Simulation summary

crystal  space group  system  experiment  functional  result
K2CaH2Cl2  P4/mmm  on the lattice of K2CaH2Br2  -  PBE+D3(BJ)  calculated direct band gap 3.528 eV
Pb2SeTe  R-3m  at 0.5 GPa  PbSe0.5Te0.5 (alloy, Fm-3m) at ambient pressure: band gap 0.3 eV (300 K, optical gap)  PBE0@PBE  calculated direct band gap 1.303 eV
AgNO2  Imm2  +2.4% uniaxial strain along [100], other dimensions held  -  HSE06@PBE  calculated direct band gap 3.411 eV
GaBN2  Pmm2  -  -  DFT (LDA)  calculated direct band gap 2.168 eV
Pb4SeTe3  R-3m  +2.4% biaxial strain in the (0001) plane, other dimensions held  -  DFT-PBEsol  calculated direct band gap 0.652 eV
MgMnSeTe  Pm  +2% uniaxial strain along [001]  -  DFT-HSE06  calculated direct band gap 1.026 eV; largest atomic spin magnetic moment 4.461 μ_B
zinc-blende GaN  -  +1.5% uniaxial strain along [111]  unstrained GaN (zincblende, F-43m): band gap 3.23 eV (direct, modulated photoreflectance)  DFT-PBEsol  calculated direct band gap 1.618 eV
SnS2  Fd-3m  -  SnS2 (CdI2 type (C6), P-3m1): smallest direct gap 2.88 eV (direct transition, optical absorption)  PBE0@PBE  calculated direct band gap 2.835 eV